| Formula | Symmetry | System | Theory | Cell volume per atom [Å^3/atom] | lab value |
|---|---|---|---|---|---|
| CdHg$_{2}$S$_{6}$Zn$_{3}$ | #156 | - | vdW-DF-cx | 22.7 | - |
| Hf$_{3}$O$_{8}$Sn | #215 | - | DFT (r2SCAN) | 11.1 | - |
| Y2RuFeZn | Imm2 | - | PET-OMat-S (machine-learned potential) | 19.3 | - |
| N$_{2}$NbTi | #25 | - | DFT (r2SCAN) | 10.3 | - |
| LaPd$_{4}$Zn | #216 | - | r²SCAN+D3(BJ) | 17.8 | - |
| AsSc$_{2}$Se | #12 | - | PET-MAD-S 1.6 (machine-learned potential) | 20.4 | - |
| Cd$_{2}$Rb$_{2}$SnTe$_{4}$ | #12 | - | DFT (r2SCAN) | 36.9 | - |
| AsBa$_{2}$Br$_{2}$SbSr$_{2}$ | #10 | - | hybrid DFT (HSE06) | 38.6 | - |
| ordered In$_{0.5}$Al$_{1.5}$NAs | #156 | P = 5 GPa | DFT (r2SCAN) | 16.8 | - |
| ordered In$_{0.25}$Ga$_{0.5}$Al$_{0.25}$As | #25 | - | DFT (r2SCAN) | 24.1 | - |
| Cu$_{6}$PdPt | #123 | - | hybrid DFT (HSE06) | 12.8 | - |
| Cd$_{4}$Hg$_{2}$S$_{3}$Se$_{2}$Te | #8 | under biaxial strain of -1.2% in the (001) plane | HISS | 27.4 | - |
| PtS2 | C2/m | - | rVV10 | 19.8 | PtS2 (P-3m1): volume 18.26 Å³/atom (diffraction) |
| ordered BiSI$_{0.5}$Cl$_{0.5}$ | #6 | - | r²SCAN+D3(BJ) | 31.2 | - |
| Zr8Co2NiPd | P422 | - | DFT (PBEsol) | 18.1 | - |
| zinc-blende InP | F-43m | +1.6% uniaxial strain along [110] | r²SCAN+D3(BJ)-ATM | 25.7 | unstrained InP (F-43m): volume 25.03 Å³/atom (diffraction) |